Cd$_3$HgSb$_4$As$_3$P (R3m)
functional: HISS
volume: 24.9 Å³ per atom

Y$_6$AlCr$_2$N$_3$ (C2/m)
functional: PBEsol
remark: not the ground state
formation energy: -0.64 eV per atom

LiIn2SbTe2 (I-4m2), -0.75% biaxial strain in the (110) plane
functional: TM
volume: 32.7 Å³ per atom

BeLi$_2$Cl$_4$ (I$\bar{4}$2m)
functional: PET-OMAD-S (machine-learned potential)
formation energy: -1.70 eV per atom
measured: BeLi2Cl4 (phase not stated): formation enthalpy = -1320 kJ/mol, or -1.9544 eV/atom (298 K)

Zr$_2$InC (R3m)
functional: r2SCAN
resistivity at 300 K: 15.4 μΩ cm

MgCN$_2$ (R$\bar{3}$m), +1% biaxial strain in the (0001) plane
functional: r2SCAN
static dielectric constant: 8.3

AgAlSnSe$_4$ (I$\bar{4}$)
functional: TASK
computed band gap: 2.13 eV
measured: AgAlSnSe4 (tetragonal): band gap = 1.85 eV

SrAg2SeTe (P3m1)
functional: HSE06
computed band gap: 1.21 eV

Ag$_3$Cd (Pm$\bar{3}$m)
functional: HSE12
lowest optical phonon at the zone centre (negative if imaginary): 100.9 cm⁻¹

Lu$_2$Ge$_2$O$_7$ (C2/m)
functional: SCAN+rVV10
volume: 13.5 Å³ per atom
measured: Lu2Ge2O7 (P41212): volume = 12.43 Å³/atom (diffraction)

Zr$_2$TiS$_3$H$_3$I$_3$ (Cm)
functional: RPA@r2SCAN
formation energy: -1.11 eV per atom

MnFe$_2$Co$_3$ (P4/mmm)
functional: MACE-MPA-0 (machine-learned potential)
formation energy: -0.05 eV per atom